Simulation summary

Formula; Space group; System; expt.; Method; Remark; Result
SrZnIn; C2/m; -; -; PBEsol; -; computed E_gap 0.00 eV
Zr2Ti3VC6; P4/mmm; -; -; PBEsol; -; formation energy per atom -0.76 eV per atom
ordered Cs0.5K0.5NbO3; R3m; -; -; PBEsol; -; V/N 13.8 A^3/atom
ordered Cd0.4Zn0.6S0.6Se0.4; Imm2; +1% isotropic strain within the (010) plane; -; r²SCAN; -; computed E_gap 1.62 eV
Al7N4Sb3; R3m; -; -; PBEsol; -; formation energy per atom -0.63 eV per atom
half-Heusler ScAuSn; F-43m; under an applied pressure of 1.5 GPa; ScAuSn (F-43m) at ambient pressure: volume = 22.04 Å³/atom (diffraction); PBEsol; -; V/N 21.7 A^3/atom
FeRhCoSi; F-43m; -; -; r²SCAN; -; "volumetric mass density 8.388 g/cm^3; average nearest-neighbor distance 2.509 angstrom; unit cell dimension a 5.795 angstrom; average nearest-neighbor distance at the 8-coordinate Fe site 2.509 angstrom"
GeSi11C2; R3m; -2.4% uniaxial strain along [0001], other dimensions held; -; GFN1-xTB (tight binding); -; density of states within about 0.4 eV of the Fermi energy 0.116 states/eV per atom
Ti2PtCuAl2; P-6m2; -; -; MACE-MPA-0 (machine-learned potential); -; "isotropic shear modulus μ (Hill approximation) 57.13 GPa; Hill-averaged Young's modulus 150.3 GPa; C11 284.3 GPa; C12 124.0 GPa; C13 85.63 GPa; C33 147.9 GPa"
Ti3TaO; Pm-3m; -; -; MS2; -; density of states within about 0.2 eV of the Fermi energy 0.551 states/eV per atom
InNiF6; R-3; -; -; PBEsol; doubtful; V/N 12.6 A^3/atom
TaNbWCu; P4mm; -; -; SevenNet-0 (machine-learned potential); -; V/N 16.3 A^3/atom